{"compound": "ordered WS₁.₅Se₀.₅", "system": "2D sheet", "method": "PW91", "remark": "doubtful", "CBM depth below vacuum [eV]": 3.54}
{"compound": "SiWO5", "space_group": "I4mm", "system": "at 1.5 GPa", "method": "PBE", "volume strain ε_V [%]": -0.972}
{"compound": "Pt₂PdNiSi₄", "space_group": "Pm, no. 6", "system": "(100) plane strained biaxially by -1%", "method": "MACE-MPA-0 (machine-learned potential)", "V/N [Å^3/atom]": 14.2}
{"compound": "Na₃SbSe₃", "space_group": "P2₁3, no. 198", "method": "LDA", "V/N [Å^3/atom]": 24.2}
{"compound": "ZnSnO3", "space_group": "C2/m", "method": "PBE0@PBE", "calculated band gap E_g [eV]": 3.07, "experimental value": "ZnSnO3 (R-3): optical gap = 3.7 eV (at an unstated temperature, by optical absorption)"}
{"compound": "rock-salt TaC", "space_group": "Fm-3m", "system": "+1.5% uniaxial strain along [111], other dimensions held", "method": "PBE", "calculated band gap E_g [eV]": 0.00}
{"compound": "cubic SrTiO3", "space_group": "Pm-3m", "system": "-3.6% biaxial strain in the (110) plane", "method": "HSEsol", "calculated band gap E_g [eV]": 3.08, "experimental value": "unstrained SrTiO3 (Pm-3m): band gap = 3.2 eV (298 K)"}
{"compound": "Hf4Co7Ge6", "space_group": "Im-3m", "system": "on the lattice of Ti4Co7Ge6", "method": "PBEsol", "average nearest-neighbor distance ⟨d_NN⟩ [Å]": 2.432, "average distance from the Hf site to its 12 nearest neighbors [Å]": 2.699}
{"compound": "GaFeO3", "space_group": "R32", "system": "-2.4% biaxial strain in the (11-20) plane", "method": "optB88-vdW", "remark": "not the ground state", "magnetic moment [μB per atom]": 0.99, "experimental value": "unstrained GaFeO3 (orthorhombic Pc2_1n, Pna21): saturation moment per atom = 0.09 μB (ceramic, 5 K, vibrating sample magnetometry)"}
{"compound": "cobalt dibromide (CoBr₂)", "system": "2D sheet, uniaxial strain of +2.4% parallel to the shortest primitive vector", "method": "revPBE", "E_vac − E_VBM [eV]": 5.72}
{"compound": "La₂FeAlO₆", "space_group": "R-3, no. 148", "method": "PBE", "magnetic moment [μB per atom]": 0.48}
{"compound": "MgZn4O5", "space_group": "R-3m", "method": "PBEsol", "formation energy per atom [eV/atom]": -1.67}
{"compound": "CsNaPb₂Br₆", "space_group": "P4/mmm, no. 123", "method": "PBE", "average electron effective mass [m₀]": 0.21}
{"compound": "EuSrO2", "space_group": "P2/m", "system": "+1.2% uniaxial strain along [001]", "method": "PBE", "V/N [Å^3/atom]": 17.0}
{"compound": "Sr₂TiTaSe₆", "space_group": "P4/mmm, no. 123", "method": "SevenNet-l3i5 (machine-learned potential)", "remark": "without LO-TO splitting", "highest-frequency Γ mode without LO–TO splitting [cm⁻¹]": 245}
{"compound": "LuAuAl", "space_group": "F-43m, no. 216", "method": "PBE", "density of states N(E) averaged over approximately E_F ± 0.2 eV [states/eV per atom]": 1.179, "average v_F [10⁵ m/s]": 2.532}
{"compound": "BiSbTe₃", "system": "2D sheet, in-plane strain: -0.5%, biaxial", "method": "PBE0@PBE", "calculated smallest direct gap [eV]": 1.942}
{"compound": "Ba2LaTaO6", "space_group": "R-3", "method": "r2SCAN", "remark": "doubtful: the cell is unstable against strain in DFT", "c11 [GPa]": 165.8, "c12 [GPa]": 154.7, "c13 [GPa]": 92.64, "c33 [GPa]": 179.8, "c44 [GPa]": -2.50}
{"compound": "Fe₃Co₂Mn", "space_group": "P4/mmm, no. 123", "system": "(001) plane strained biaxially by -1%", "method": "PBE", "density of states N(E) averaged over approximately E_F ± 0.2 eV [states/eV per atom]": 0.899, "spin polarization ratio near the Fermi energy [%]": 8.55, "largest atomic spin magnetic moment [μ_B]": 2.750, "strain-induced change in total energy [meV per atom]": 1.824, "avg. in-plane stress (+ = tension) [GPa]": -2.278}
{"compound": "CdCr₂As₂O₁₀", "space_group": "Fddd, no. 70", "method": "PBE+U", "formation energy per atom [eV/atom]": -1.75}
{"compound": "TiGa", "space_group": "P4/nmm, no. 129", "method": "r2SCAN", "density of states N(E) averaged over approximately E_F ± 0.2 eV [states/eV per atom]": 0.890, "average v_F [10⁵ m/s]": 2.667}
{"compound": "zinc-blende GaP", "space_group": "F-43m", "method": "HSE06", "calculated smallest direct gap [eV]": 2.893, "experimental value": "smallest direct gap = 2.78 eV (E0 end point of the alloy series)"}
{"compound": "TaSiC₂", "space_group": "R3m, no. 160", "method": "PBEsol", "remark": "without LO-TO splitting", "highest-frequency Γ mode without LO–TO splitting [cm⁻¹]": 721}
{"compound": "L10 NiFe", "system": "(001) plane strained biaxially by -3%", "method": "PET-OMat-S (machine-learned potential)", "remark": "without LO-TO splitting", "highest-frequency Γ mode without LO–TO splitting [cm⁻¹]": 297}
{"compound": "Ag₃Zn₃Sn₂", "space_group": "Pmm2, no. 25", "method": "PBE", "a [Å]": 4.496, "lattice constant b [Å]": 5.966, "c-axis lattice parameter [Å]": 5.816, "volumetric mass density [g/cm³]": 8.061, "average nearest-neighbor distance ⟨d_NN⟩ [Å]": 2.834}
{"compound": "TaNbC", "space_group": "P3m1, no. 156", "method": "PBE", "a [Å]": 3.129, "c-axis lattice parameter [Å]": 24.89, "volumetric mass density [g/cm³]": 11.25, "average nearest-neighbor distance ⟨d_NN⟩ [Å]": 2.196, "shortest bond length from Ta to its first coordination sphere [Å]": 2.192, "longest Ta bond length in the first coordination shell [Å]": 2.199}
{"compound": "InGa₃Al₂P₆", "space_group": "P-4m2, no. 115", "system": "(110) plane strained biaxially by -1%", "method": "rSCAN", "calculated band gap E_g [eV]": 1.62}
{"compound": "HfZr2CN2", "space_group": "Imm2", "system": "+5.4% shear strain between [010] and [100]", "method": "SevenNet-0 (machine-learned potential)", "strain-induced change in total energy [meV per atom]": 10.91, "shear stress component [GPa]": 5.253}
{"compound": "lutetium(III) oxide (Lu₂O₃)", "space_group": "P-3m1, no. 164", "method": "revPBE", "frequency of the lowest Γ-point optical mode (negative values denote imaginary frequencies) [cm⁻¹]": 97.60}
{"compound": "CuCr4AlTe8", "space_group": "F-43m", "system": "+1.2% uniaxial strain along [110]", "method": "MACE-MPA-0 (machine-learned potential)", "strain-induced change in total energy [meV per atom]": 0.618, "stress along the uniaxial loading direction (positive for tension) [GPa]": 0.648}
{"compound": "CaLa₄ZnSe₈", "space_group": "I-4, no. 82", "method": "PET-OMat-S (machine-learned potential)", "remark": "without LO-TO splitting", "highest-frequency Γ mode without LO–TO splitting [cm⁻¹]": 192}
{"compound": "ZnCdCuO₃", "space_group": "P4mm, no. 99", "method": "LDA", "magnetic moment [μB per atom]": 0.00}